Simulation summary

When VSi (space group P213) is calculated with DFT (r2SCAN), the energy of formation is -0.45 eV/atom.
We ran r2SCAN+rVV10 on Rh(BF4)F2 (space group P-1) and found that its energy of formation is -2.40 eV/atom.
When InCr2BS6 (space group Pna21) is calculated with r2SCAN+rVV10, the energy of formation is -0.79 eV/atom.
When umangite (Cu3Se2) is calculated with r2SCAN+rVV10, the energy of formation is -0.18 eV/atom. Experimentally, Cu3Se2 (P-421m) has a formation enthalpy of -0.1961 eV/atom (powder, 298.15 K, EMF).
We ran DFT (r2SCAN) on Ba2MgMn2Zn5Ge2As2 (space group I4/mmm) and found that its energy of formation is -0.51 eV/atom.
We ran r2SCAN+rVV10 on LuAg3Br6 (space group P-31c) and found that its energy of formation is -1.06 eV/atom.
When Cu4MgO5 (space group C2/c) is calculated with r2SCANh, the energy of formation is -1.18 eV/atom.
We ran DFT (r2SCAN) on In2SiO3 (space group P1) (spin polarization neglected) and found that its energy of formation is -1.97 eV/atom.
We ran DFT (r2SCAN) on K4CdAsP (space group I4mm) and found that its energy of formation is -0.41 eV/atom.
When Sn2SiO6 (space group P21) is calculated with r2SCAN+rVV10, the energy of formation is -2.27 eV/atom.
When Mg5Be7As8 (space group P3m1) is calculated with r2SCAN+rVV10, the energy of formation is -0.45 eV/atom.
We ran r2SCANh on layered LiMoO2 (space group R-3m) and found that its energy of formation is -1.97 eV/atom.
We ran r2SCAN+rVV10 on Cs2PtI6 (space group Fm-3m) and found that its energy of formation is -0.97 eV/atom.
We ran DFT (r2SCAN) on Y5Pt2Bi (space group Amm2) and found that its energy of formation is -0.82 eV/atom.
When NiHf2O6 (space group P21212) is calculated with r2SCAN+U, the energy of formation is -2.74 eV/atom.
We ran r2SCAN+rVV10 on CuTa2Se5 (space group P21/m) (spin polarization neglected) and found that its energy of formation is -0.75 eV/atom.
We ran hybrid DFT (HSE06) on NaMn3AlO8 (space group P21) and found that its energy of formation is -2.01 eV/atom.
We ran DFT (r2SCAN) on CaVC (space group Pnma) and found that its energy of formation is -0.04 eV/atom.
We ran DFT (r2SCAN) on WRuIr2Pt (space group C2/m) and found that its energy of formation is -0.28 eV/atom.
When YFe8Co4 (space group I4/mmm) is calculated with DFT (r2SCAN), the energy of formation is -0.09 eV/atom.
When SrCoO2F (space group P21) (no spin) is calculated with r2SCAN+U, the energy of formation is -2.53 eV/atom.
We ran r2SCAN+U on NiSc2O4 (space group R-3m) and found that its energy of formation is -3.02 eV/atom.
When alpha-Fe2O3 (space group R-3c) is calculated with r2SCAN+U, the energy of formation is -1.70 eV/atom. As measured, it has a formation enthalpy of -824.2 kJ/mol, or -1.708 eV/atom.
We ran DFT (r2SCAN) on Y4B (space group Pmmn) and found that its energy of formation is -0.16 eV/atom.